intermetallic MnAgZnIn (No. 99), uniaxial [110] strain of -1.5% | r²SCAN | magnetic moment per atom: 0.88 Bohr magnetons per atom
Mg₄O₅S₃ (No. 146) | PBEsol | transverse wave speed c_T in a polycrystalline solid: 3.857 km s⁻¹ | Debye temperature from elastic wave velocities: 551.5 K
Na2Ba (P63/mmc) | PBEsol | DOS within ~0.4 eV of E_F: 0.822 states/eV per atom | Hill-averaged shear modulus G_H: 6.03 GPa | Young's modulus (Voigt–Reuss–Hill average): 14.81 GPa | elastic stiffness constant C11: 17.56 GPa | elastic stiffness constant C12: 5.94 GPa | elastic stiffness constant C13: 4.21 GPa
intermetallic Ti₆GaSn₂ (No. 189) | PBEsol (remark: without LO-TO splitting) | maximum zone-center phonon frequency (no LO-TO splitting): 309 cm⁻¹
L10 IrNb, uniaxial [100] strain of -1.5% | LDA | frequency of the lowest Γ-point optical mode (negative values denote imaginary frequencies): 155.6 cm⁻¹
NbRu (Cmmm) | HSE06 | average volume per atom: 15.6 Å^3/atom; vs measured: NbRu (P4/mmm): volume = 15.21 Å³/atom (diffraction)
cubic F₃KZn, +1.5% (001) biaxial strain | PBEsol | calculated E_g^dir: 5.363 eV
Rb₄PbP₂ (rubidium lead phosphide) (No. 166) | HSE06 | elastic stiffness constant C33: 19.03 GPa | elastic stiffness constant C44: 5.64 GPa | Hill-averaged Poisson ratio: 0.271 | longitudinal sound velocity v_l (polycrystalline): 2.416 km s⁻¹ | transverse wave speed c_T in a polycrystalline solid: 1.354 km s⁻¹ | Debye temperature from elastic wave velocities: 126.4 K
CaMg₃Te₄ (calcium magnesium telluride) (No. 221) | PET-OMAD-S (machine-learned potential) | Hill-averaged shear modulus G_H: 29.17 GPa | Young's modulus (Voigt–Reuss–Hill average): 71.27 GPa | maximum phonon frequency at Γ (simulation cell): 223.2 cm⁻¹ | mixing enthalpy with respect to Fm3̄m CaTe and Fm3̄m MgTe: 35.49 meV/atom | Hill-averaged Poisson ratio: 0.222 | longitudinal sound velocity v_l (polycrystalline): 4.141 km s⁻¹
RbBrF2 (P63/mmc), -2% biaxial strain in the (0001) plane | AM05 | calculated E_g^dir: 2.546 eV
CdHg₂Zn₂Se₅ (cadmium mercury zinc selenide) (No. 160) | HSE06 | calculated E_g^dir: 0.681 eV
Al₂Ga₄NSb₅ (No. 156) | r²SCAN | frequency of the lowest Γ-point optical mode (negative values denote imaginary frequencies): -110.0 cm⁻¹
PbS (P21/m), at 6 GPa | r²SCAN (remark: without LO-TO splitting) | maximum zone-center phonon frequency (no LO-TO splitting): 282 cm⁻¹; vs measured: PbS (Fm-3m) at ambient pressure: highest zone-centre phonon = 65.04 cm⁻¹ (300 K, zone-centre TO phonon)
LiBa₂CuAs₂ (lithium barium copper arsenide) (No. 187) | PBEsol | electron effective mass m*: 0.64 m_0
Hf₂SSeSi₂ (No. 99) | r²SCAN | density: 8.338 g/cm3 | average nearest-neighbour interatomic distance: 2.640 Å | cell parameter a: 3.567 Å | c: 8.205 Å | average distance from the Si site to its 8 nearest neighbors: 2.649 Å
intermetallic ScPd₂Cu (No. 123) | PBEsol | average volume per atom: 14.6 Å^3/atom